DFT results

Ga2MgSiN4 [I-42m] by optB86b-vdW -> calculated E_g 2.7 eV
BeHg3S4 [I-42m] by DD-r2SCANH with spin-orbit coupling -> calculated E_g 1.5 eV
AgMn8Sr8Na7H48 [Cm] by HSE06 -> calculated E_g 2.4 eV
orthorhombic calcium metagermanate perovskite by HSE06 -> calculated E_g 3.9 eV
Si2BAs [I-42d] by an optimally tuned hybrid with spin-orbit coupling -> calculated E_g 0.6 eV
BeSiAs2 [Pna2_1] by G0W0 with spin-orbit coupling -> calculated E_g 1.7 eV
MgCu2GeTe4 [I-42m] by HSE06 -> calculated E_g 0.9 eV
B2 RuHf by r2SCAN+rVV10 -> calculated E_g 0.0 eV
CrSiS3 [R-3] by r2SCAN+rVV10 -> calculated E_g 1.7 eV
BiZn24Ga23O24N24 [Cm] by HSE06 -> calculated E_g 2.1 eV
MoBa2O5 [Pnma] by HSE06 -> calculated E_g 3.5 eV
PdPt15Se16 [Fmmm] by HSE06 -> calculated E_g 0.8 eV
ordered Hg0.2Zn0.8S [R3m] by DD-r2SCANH with spin-orbit coupling -> calculated E_g 2.3 eV
AlTa2 [I4/mcm] by r²SCAN -> calculated E_g 0.0 eV [experiment: AlTa2 (P42/mnm): band gap 0 eV (metallic, no gap)]
Cd8Ag16GeSi7S32 [Cm] by r2SCANh -> calculated E_g 2.1 eV
Rh7Fe [P4_332] by r²SCAN -> calculated E_g 0.0 eV
FeHo3B7 [Cmcm] by r²SCAN (remark: 4f levels left out) -> calculated E_g 0.0 eV
CsLaZnTe3 [Cmcm] by HSE06 -> calculated E_g 2.3 eV [experiment: band gap 2.12 eV (orthorhombic, approximate)]
CdHg2MgSe4 [I-42m] by HSE06 with spin-orbit coupling -> calculated E_g 1.0 eV
double perovskite CaSr2TeO6 by r2SCAN+rVV10 -> calculated E_g 4.4 eV [experiment: band gap 3.75 eV (monoclinic double perovskite, ceramic, UV-vis diffuse reflectance)]
AlAg2BO4 [I-4] by HSE06 -> calculated E_g 2.5 eV
Cd2GeAs4 [Pnma] by HSE06 with spin-orbit coupling -> calculated E_g 0.7 eV
Cu2SeCl [I-42d] by HSE06+D3 -> calculated E_g 0.0 eV
Si28C3P [I-43m] by B3LYP -> calculated E_g 0.0 eV